According to r²SCAN, Rb3AuO (P63/mmc) has a V/N of 33.4 Å3/atom. In the lab, Rb3AuO (Pm-3m) shows a volume of 33.29 Å³/atom (diffraction).
At the DD-RSH-CAM with spin-orbit coupling level, cubic perovskite sodium antimonate shows a computed bandgap energy of 2.94 eV. Experiment gives NaSbO3 (ilmenite, R-3) a band gap of 3.6 eV.